{"compound": "TiSn₂Se₄Te₂", "space_group": "C2/m", "system": "at p = 4.5 GPa", "method": "HSE06+D3(BJ)", "volume per atom [Å3/atom]": 23.0}
{"compound": "Ti8Si5C", "space_group": "I-4", "method": "HSE", "calculated band gap [eV]": 0.00}
{"compound": "scandium sulfide ScS", "space_group": "P6̄m2", "system": "cell parameters taken from ScSe", "method": "MS-B86bl", "density of states N(E) averaged over approximately EF ± 0.2 eV [states/eV per atom]": 1.460, "mean carrier speed at the Fermi energy [10⁵ m/s]": 2.110}
{"compound": "ScCu2InO4", "space_group": "P-3m1", "method": "r²SCAN", "calculated Eg (direct) [eV]": 1.566}
{"compound": "cobalt platinum oxide CoPt₃O₆", "space_group": "Cmmm", "system": "at p = 8 GPa", "method": "r2SCANh", "remark": "not the ground state", "maximum local spin moment [μB]": 2.706}
{"compound": "MgHgO2", "space_group": "R-3m", "system": "at 4 GPa", "method": "HSE", "cell length a [Å]": 3.161, "unit-cell parameter c [Å]": 17.99, "density ρ [g/cm3]": 8.219, "shortest Mg nearest-neighbour distance [Å]": 2.094, "longest center-to-vertex distance in the Mg coordination polyhedron [Å]": 2.094, "relative volume variation [%]": -3.831}
{"compound": "sodium aluminum tin oxide NaAlSn₂O₆", "space_group": "R3", "method": "SCAN", "CBM effective mass [m_0]": 0.30}
{"compound": "intermetallic Ni₂CuGa", "space_group": "P4/mmm", "method": "r2SCAN+SOC", "density of states N(E) averaged over approximately EF ± 0.2 eV [states/eV per atom]": 0.312}
{"compound": "MnCu", "space_group": "P4/mmm", "system": "on the lattice of MnPd", "method": "HISS", "density of states N(E) averaged over approximately EF ± 0.4 eV [states/eV per atom]": 0.327, "maximum phonon frequency at Γ (simulation cell) [cm^-1]": 193.1, "maximum local spin moment [μB]": 4.655}
{"compound": "cesium palladium selenide Cs₂PdSe₂", "space_group": "Immm", "method": "r2SCAN+D3(BJ)", "calculated band gap [eV]": 1.10}
{"compound": "tin germanide SnGe₃", "space_group": "R3m", "system": "+1.5% biaxial strain parallel to (0001)", "method": "PET-OMAD-S (machine-learned potential)", "volume per atom [Å3/atom]": 26.3}
{"compound": "CuNa₂SbS₄", "space_group": "I4̄2m", "method": "PET-OMAD-S (machine-learned potential)", "lowest optical-branch frequency at the BZ center (negative for an imaginary mode) [cm^-1]": 72.65}
{"compound": "SnCdGe₂O₆", "space_group": "R3", "system": "cell parameters taken from MgSnGe₂O₆", "method": "HSE", "calculated Eg (direct) [eV]": 2.986}
{"compound": "Mo2RuNi", "space_group": "I4/mmm", "method": "PET-OMat-S (machine-learned potential)", "remark": "without LO-TO splitting", "top zone-centre optical mode [cm^-1]": 238}
{"compound": "intermetallic ZrAgInSn", "space_group": "Pmmm", "method": "r²SCAN", "room-temperature resistivity [μΩ·cm]": 15.7}
{"compound": "Zn₄CsP₂As", "space_group": "P4/mmm", "method": "LDA", "bulk modulus K [GPa]": 47}
{"compound": "calcium palladium oxide CaPdO₃", "space_group": "P6₃22", "method": "SevenNet-0 (machine-learned potential)", "lowest optical-branch frequency at the BZ center (negative for an imaginary mode) [cm^-1]": 95.57}
{"compound": "intermetallic Mo₂Cr₃Fe", "space_group": "R3̄m", "system": "at p = 4 GPa", "method": "r²SCAN", "cell length a [Å]": 4.672, "unit-cell parameter c [Å]": 11.82, "density ρ [g/cm3]": 8.999, "⟨dNN⟩ [Å]": 2.481, "shortest Cr nearest-neighbour distance [Å]": 2.336, "longest center-to-vertex distance in the Cr coordination polyhedron [Å]": 2.388}
{"compound": "Na₂KSbSe₃S", "space_group": "Cm", "method": "r²SCAN", "lowest optical-branch frequency at the BZ center (negative for an imaginary mode) [cm^-1]": 50.48, "⟨ε∞⟩": 4.480, "polarization-averaged long-wavelength refractive index": 2.117}
{"compound": "intermetallic Nb₃Ir", "space_group": "Pm3̄n", "system": "-0.5% biaxial strain parallel to (001)", "method": "MACE-MPA-0 (machine-learned potential)", "remark": "without LO-TO splitting", "top zone-centre optical mode [cm^-1]": 248}
{"compound": "Rb₃BAs₂", "space_group": "C2/c", "system": "at p = 4.5 GPa", "measured": "Rb3BAs2 (C2/c) at ambient pressure: volume 34.62 Å³/atom (diffraction)", "method": "MS0", "volume per atom [Å3/atom]": 29.7}
{"compound": "TiZr2V", "space_group": "F-43m", "system": "on the lattice of TiNb2V", "method": "OFR2", "density of states N(E) averaged over approximately EF ± 0.2 eV [states/eV per atom]": 1.700, "mean carrier speed at the Fermi energy [10⁵ m/s]": 3.309}
{"compound": "Cd3Al3Sb3SO2", "space_group": "Cm", "method": "LDA", "density of states N(E) averaged over approximately EF ± 0.4 eV [states/eV per atom]": 0.147}
{"compound": "rubidium potassium silver arsenide RbKAgAs", "space_group": "P2₁/m", "method": "MACE-MPA-0 (machine-learned potential)", "formation energy per atom [eV atom⁻¹]": -0.38}